Computed values

monoclinic vanadia (V₂O₅) (C2/m, No. 12) / HSE06 / theoretical band gap: 3.14 eV; vs observed: V2O5 (layered bulk V2O5, Pmmn): optical gap = 2.35 eV (optical measurement from earlier literature)
tetragonal NbGaSr₂O₆ (I4/mmm, No. 139) / r2SCAN+rVV10 / mean mass of the heavier carrier: 2.07 mₑ / ratio of the heavier carrier's mean mass to the lighter one's: 1.43
orthorhombic PtK₂P₂ (Cmcm, No. 63), gap: HSE06, wavelength: 589, thickness: 500 / r2SCAN+rVV10 with independent particles and HSE06's gap / electronic permittivity by independent particles: 8.53
tetragonal Pt₄Si (P4/nmm, No. 129) / r²SCAN / formation energy: -0.48 eV per atom
KBa3Ge4 (Imm2) / r²SCAN / formation energy: -0.59 eV per atom
rhombohedral Ir₃MgLa₂ (R3̄m, No. 166) / PBE / magnetic moment: 0.00 μB per atom
orthorhombic KCO₅N (Amm2, No. 38) / PBEsol / formation energy: -1.17 eV per atom
rhombohedral ZrSc₃C₃ (R3c, No. 161) / r2SCAN+rVV10 / spin polarisation of the current, negative for the minority spin: 0.0 % / root-mean-square Fermi velocity: 2.14 10⁵ m/s / lowest plasma frequency of any direction: 2.19 eV / resistivity times mean free path: 22.0 10⁻¹⁶ Ω m² / resistivity times mean free path, along the best axis: 18.7 10⁻¹⁶ Ω m² / resistivity times mean free path, along the worst axis: 24.1 10⁻¹⁶ Ω m²
SrCuTeF (P4/nmm) / r²SCAN / density: 5.98 g/cm³ / energy above competing phases: 11 meV/atom / cohesive energy: 4.33 eV/atom
hexagonal Sn₂CuNi (P6₃/mmc, No. 194) / r²SCAN / formation energy: -0.10 eV per atom
rhombohedral uranyl molybdate (UMoO₆) (R3, No. 146) / r2SCAN+rVV10 / density: 6.40 g/cm³ / energy above competing phases: 102 meV/atom / cohesive energy: 6.21 eV/atom
monoclinic RbB₂F₇ (Pc, No. 7) / r2SCAN+rVV10 / magnetic moment: 0.00 μB per atom
Zn(OH)Br (Pna21) / r²SCAN / electronic permittivity by r2SCAN: 3.10
rhombohedral TiBH (R3̄m, No. 166) / PBEsol / resistivity at 300 K of a square wire 8 nm wide: 28.4 μΩ cm
tetragonal BiThSb (I4/mmm, No. 139) / linear response in r2SCAN / electron-phonon coupling λ in r2SCAN: 0.25
tetragonal ordered AgBr₀.₅Cl₀.₅ (P4mm, No. 99) / r²SCAN / density-of-states mass of the electrons: 0.25 mₑ / electron mass in the lightest direction: 0.25 mₑ / electron mass in the heaviest direction: 0.28 mₑ / electrons' distance to the next band at their edge: 1.81 eV / density-of-states mass of the holes: 3.95 mₑ / hole mass in the lightest direction: 1.30 mₑ
monoclinic Si₁₇N₂₁ (C2/m, No. 12) / r²SCAN / magnetic moment: 0.00 μB per atom
tetragonal GaZn₂SbN₄ (I4̄, No. 82) / r²SCAN / theoretical band gap: 0.92 eV
trigonal AgPtLi₄ (P3̄m1, No. 164) / r²SCAN / volume: 14.5 Å³ per atom
tetragonal CdBa₂ (I4/mmm, No. 139), wavelength: 633, thickness: 10 / r2SCAN, for the best-conducting or the mean polarisation / energy of the lowest plasmon for the best-conducting or the mean polarisation: 7.24 eV
monoclinic Ni₃BiS₃ (C2, No. 5) / a learned potential, which relaxed it where DFT didn't / volume, as a learned potential alone relaxes it: 17.29 Å³ per atom / formation energy, as a learned potential alone relaxes it: -0.343 eV per atom / energy above rivals, as a learned potential alone relaxes it: 62 meV per atom
monoclinic ordered In₀.₅Ga₂.₅BO₆ (P2₁/m, No. 11) / r²SCAN / density-of-states mass of the electrons: 0.33 mₑ / electron mass in the lightest direction: 0.32 mₑ / electron mass in the heaviest direction: 0.35 mₑ / electrons' distance to the next band at their edge: 2.40 eV / density-of-states mass of the holes: 8.51 mₑ / hole mass in the lightest direction: 2.11 mₑ
trigonal Zn₃Cu₂Li (P3̄m1, No. 164) / r²SCAN / density: 7.25 g/cm³ / energy above competing phases: 0 meV/atom / cohesive energy: 2.45 eV/atom / states at Fermi level: 0.22 per eV per atom
TlSb2O3I (R3) / r2SCAN with spin-orbit coupling / share of the conduction edge's spins on one axis in r2SCAN: 100 % / spin splitting at the conduction edge in r2SCAN: 334 meV / share of the valence edge's spins on one axis in r2SCAN: 50 % / spin splitting at the valence edge in r2SCAN: 5 meV / linear coefficient of the conduction edge's spin splitting in r2SCAN: 1.22 eV Å
hexagonal Rh₃YB₂ (P6/mmm, No. 191) / r²SCAN / highest vibration at Γ, without the longitudinal shift: 588 cm⁻¹ / lowest optical vibration: 97 cm⁻¹ / frequency of Y in step with its own copies: 116 cm⁻¹
cubic ordered Mg₀.₅Cd₀.₅Ag (Fm3̄m, No. 225) / r²SCAN / volume: 18.3 Å³ per atom; vs observed: volume = 18.29 Å³/atom (diffraction)
CaRuN (P42/mmc) / r²SCAN / density: 5.46 g/cm³ / energy above competing phases: 144 meV/atom / cohesive energy: 4.93 eV/atom / states at Fermi level: 0.48 per eV per atom
monoclinic CuGe₂P₃ (Cc, No. 9) / r²SCAN / magnetic moment: 0.00 μB per atom
trigonal SnEuCaCl₆ (P312, No. 149) / r2SCAN+rVV10 / volume: 29.2 Å³ per atom
trigonal Os₂WV₂Si (P3̄m1, No. 164) / r²SCAN / density: 14.26 g/cm³ / cohesive energy: 6.76 eV/atom / states at Fermi level: 0.23 per eV per atom
orthorhombic Ga₈V₃Zr₃ (Immm, No. 71) / r²SCAN / density: 7.06 g/cm³ / energy above competing phases: 85 meV/atom / cohesive energy: 4.28 eV/atom / states at Fermi level: 0.37 per eV per atom
trigonal Y₂CaSbPo₂ (P3̄m1, No. 164) / r2SCAN+rVV10 / magnetic moment: 0.00 μB per atom